Calculated properties

| Compound | Space group | Method | Result | measured |
|---|---|---|---|---|
| B₂O₃ | Fdd2 | r²SCAN | pressure coefficient dν/dP of the highest optical mode at Γ 14.30 cm⁻¹ per GPa; mode Grüneisen parameter of the highest-frequency zone-center phonon 0.13; pressure slope dν/dP of the highest-wavenumber Raman band 14.30 cm⁻¹ per GPa; smallest zone-centre mode Grüneisen parameter γ_i (ω > 50 cm⁻¹) -1.97; bulk modulus under hydrostatic pressure 14 GPa; maximum zone-center phonon frequency without the nonanalytic correction 1530 cm-1 | - |
| delafossite CuAlO₂ | R-3m | r²SCAN | pressure coefficient dν/dP of the highest optical mode at Γ 4.65 cm⁻¹ per GPa; mode Grüneisen parameter of the highest-frequency zone-center phonon 1.09; pressure slope dν/dP of the highest-wavenumber Raman band 4.65 cm⁻¹ per GPa; smallest zone-centre mode Grüneisen parameter γ_i (ω > 50 cm⁻¹) -0.45; bulk modulus under hydrostatic pressure 181 GPa; maximum zone-center phonon frequency without the nonanalytic correction 773 cm-1 | highest zone-centre phonon 773 cm⁻¹ (delafossite 3R, powder, 300 K, Raman spectroscopy) |
| CeThO₄ | P4/mmm | r²SCAN | pressure coefficient dν/dP of the highest optical mode at Γ 3.44 cm⁻¹ per GPa; mode Grüneisen parameter of the highest-frequency zone-center phonon 1.14; pressure slope dν/dP of the highest-wavenumber Raman band 3.44 cm⁻¹ per GPa; smallest zone-centre mode Grüneisen parameter γ_i (ω > 50 cm⁻¹) 1.14; bulk modulus under hydrostatic pressure 194 GPa; maximum zone-center phonon frequency without the nonanalytic correction 587 cm-1 | - |
| Ca₂AcHF₆ | Imm2 | GGA-PBEsol | pressure coefficient dν/dP of the highest optical mode at Γ 12.89 cm⁻¹ per GPa; mode Grüneisen parameter of the highest-frequency zone-center phonon 1.18; pressure slope dν/dP of the highest-wavenumber Raman band 12.89 cm⁻¹ per GPa; smallest zone-centre mode Grüneisen parameter γ_i (ω > 50 cm⁻¹) 1.10; bulk modulus under hydrostatic pressure 93 GPa; maximum zone-center phonon frequency without the nonanalytic correction 1013 cm-1 | - |
| CaCu5 | P6/mmm | r²SCAN | pressure coefficient dν/dP of the highest optical mode at Γ 5.06 cm⁻¹ per GPa; mode Grüneisen parameter of the highest-frequency zone-center phonon 1.98; pressure slope dν/dP of the highest-wavenumber Raman band 2.60 cm⁻¹ per GPa; smallest zone-centre mode Grüneisen parameter γ_i (ω > 50 cm⁻¹) -0.21; bulk modulus under hydrostatic pressure 103 GPa | - |
| Na₂TaNbS₄ | P-6m2 | r²SCAN | pressure coefficient dν/dP of the highest optical mode at Γ 4.36 cm⁻¹ per GPa; mode Grüneisen parameter of the highest-frequency zone-center phonon 0.90; pressure slope dν/dP of the highest-wavenumber Raman band 4.85 cm⁻¹ per GPa; smallest zone-centre mode Grüneisen parameter γ_i (ω > 50 cm⁻¹) 0.80; bulk modulus under hydrostatic pressure 85 GPa; maximum zone-center phonon frequency without the nonanalytic correction 413 cm-1 | - |
| Ce₂SbON | P4₂/mmc | r²SCAN | pressure coefficient dν/dP of the highest optical mode at Γ 4.87 cm⁻¹ per GPa; mode Grüneisen parameter of the highest-frequency zone-center phonon 0.75; pressure slope dν/dP of the highest-wavenumber Raman band 4.87 cm⁻¹ per GPa; smallest zone-centre mode Grüneisen parameter γ_i (ω > 50 cm⁻¹) 0.75; bulk modulus under hydrostatic pressure 79 GPa; maximum zone-center phonon frequency without the nonanalytic correction 517 cm-1 | - |
| La₂ThO₄Se | P4/mmm | r²SCAN | pressure coefficient dν/dP of the highest optical mode at Γ 3.88 cm⁻¹ per GPa; mode Grüneisen parameter of the highest-frequency zone-center phonon 0.66; pressure slope dν/dP of the highest-wavenumber Raman band 3.88 cm⁻¹ per GPa; smallest zone-centre mode Grüneisen parameter γ_i (ω > 50 cm⁻¹) 0.66; bulk modulus under hydrostatic pressure 98 GPa; maximum zone-center phonon frequency without the nonanalytic correction 573 cm-1 | - |